formula, symmetry, case, method, theoretical bandgap [eV], measured
zinc blende indium nitride, -, (110) plane strained biaxially by -1.5%, HSE06, 0.55, "unstrained InN (zincblende, F-43m): band gap = 0.61 eV (direct)"
NaLi2AsBr6, #148, -, PBEsol+D3(BJ), 3.04, -
rock salt lead selenide, #225, (110) plane strained biaxially by -1.2%, LDA, 0.00, "unstrained PbSe (Fm-3m): band gap = 0.26 eV (295 K, optical absorption edge)"
intermetallic Ti5Ru, #65, -, HSE06, 0.00, -
Cs2ZnTiTe4 (cesium zinc titanium telluride), #121, -, GW (G0W0@PBE), 2.72, -
Ag3O (silver oxide), #162, -, HSEsol, 0.00, -
magnesium orthosilicate (Mg2SiO4), #164, +3.6% [11-20] uniaxial strain, r²SCANh, 6.39, "unstrained Mg2SiO4 (forsterite, Pnma): band gap = 8.4 eV (single crystal)"
Lu2O2S, P-3m1, -, AM05, 2.98, "band gap = 4.48 eV (powder, diffuse reflectance)"
CsRbH2Se2, #6, -, DD-PBE0, 5.02, -
LuAlTa2O8 (lutetium aluminum tantalum oxide), #44, fixed ScAlTa2O8 cell, CAM-B3LYP, 7.66, -
CsAlC2O6, #148, -, HSE06, 6.37, -
Ga4TiO8 (gallium titanium oxide), #12, -, HSE06, 4.32, -
lithium oxide (Li2O), #62, -, mTASK, 10.00, Li2O (Fm-3m): band gap = 8.0 eV
Si2CSn, #42, (010) plane strained biaxially by +1.5%, r2SCAN, 0.00, -
intermetallic TiIrCuAl6, #99, -, PBEsol, 0.00, -
MgYNO, Pmc21, on the lattice of MgLaNO, HSE06, 2.63, -